First-principles data

| formula | space group | case | observed | functional | result |
|---|---|---|---|---|---|
| TiZrHf2Si4 | Pm, #6 | +3% biaxial strain parallel to (001) | - | PET-MAD-S 1.6 (machine-learned potential) | V/N 17.2 Å^3/atom |
| europium(II) hydride | Pnma, #62 | -1.5% biaxial strain parallel to (001) | unstrained EuH2 (Pnma): volume = 14.20 Å³/atom (diffraction) | SevenNet-l3i5+D3(BJ) (machine-learned potential) | V/N 12.7 Å^3/atom |
| Li4MgZnSiGeO8 | Pm | at 3 GPa | - | PBEsol | theoretical band gap E_g 3.89 eV |
| Mo3Mn3IrPd | Pm | - | - | LDA | average Pd-site bond length (12 nearest neighbors) 2.675 Å |
| BST50 | Amm2, #38 | +4.5% biaxial strain parallel to (001) | - | PBE | first-shell Ba bond distance (max.) 3.004 Å; perpendicular strain ε_⊥ along the (001) normal -1.894 % |
| AlInNSb | R3m, #160 | +2% biaxial strain parallel to (0001) | - | LDA | lattice constant a 3.920 Å; cell parameter along the c axis 19.30 Å; mass density 5.382 g/cm3; mean nearest-neighbor separation 2.152 Å; shortest N nearest-neighbour distance 1.849 Å; first-shell N bond distance (max.) 1.849 Å |
| AlGaPSb | R3m, #160 | +2% biaxial strain parallel to (0001), zero out-of-plane strain | - | B3LYP | theoretical minimum direct energy gap 1.218 eV |
| CaSn | Cmcm | -1% uniaxial strain along [001] | - | PBE | density of states within about 0.2 eV of the Fermi energy 0.493 states/eV per atom; strain energy 0.660 meV atom⁻¹; stress along the uniaxial loading direction (positive for tension) -0.622 GPa |
| ordered HfGe0.5Sn0.5 | R3m, #160 | - | - | PBEsol | formation energy per atom 0.61 eV/atom |
| tetragonal perovskite PTO | - | +1% biaxial strain parallel to (001) | unstrained PbTiO3 (P4mm): density = 7.96 g/cm³; unstrained PbTiO3 (P4mm): a = 3.904, c = 4.157 Å (295 K, experimental ambient value quoted from Joseph et al.) | PBEsol | lattice constant a 3.913 Å; mass density 8.031 g/cm3; mean nearest-neighbor separation 2.010 Å; shortest Pb nearest-neighbour distance 2.523 Å; first-shell Pb bond distance (max.) 2.799 Å |
| trigonal selenium | P3_221, #154 | uniaxial [1-100] strain of -3% | unstrained Se (hexagonal (metallic), P3121): density = 4.79 g/cm³; unstrained Se (hexagonal, P3121): a = 4.366, c = 4.959 Å (298 K) | PBE+D3(BJ) | lattice constant a 3.979 Å; cell parameter along the c axis 5.165 Å; mass density 5.449 g/cm3; mean nearest-neighbor separation 2.447 Å; shortest Se nearest-neighbour distance 2.447 Å; first-shell Se bond distance (max.) 2.456 Å |
| NiPdPtFe | Pmmm, #47 | uniaxial [001] strain of -2% | - | PBE | first-shell Pd bond distance (max.) 2.709 Å; average Poisson strain 0.752 % |
| ZrHf2S6 | P-3m1, #164 | strained +4.5% in shear between [11-20] and [1-100] | - | HSE06@PBE | theoretical minimum direct energy gap 2.383 eV |
| SnPbSbCl | Amm2, #38 | - | - | rev-vdW-DF2 | density of states within about 0.2 eV of the Fermi energy 0.341 states/eV per atom; mean magnitude of the group velocity on the Fermi surface 6.781 10⁵ m/s |
| CdZnSe2 | R3m | - | - | PBEsol | mass density 5.542 g/cm3; mean nearest-neighbor separation 2.489 Å; lattice constant a 4.130 Å; cell parameter along the c axis 20.43 Å; smallest separation between any cadmium atom and another atom 2.595 Å |
| Ti2CO2 | I-4m2, #119 | at p = 12 GPa | - | HSE06 | theoretical band gap E_g 1.51 eV |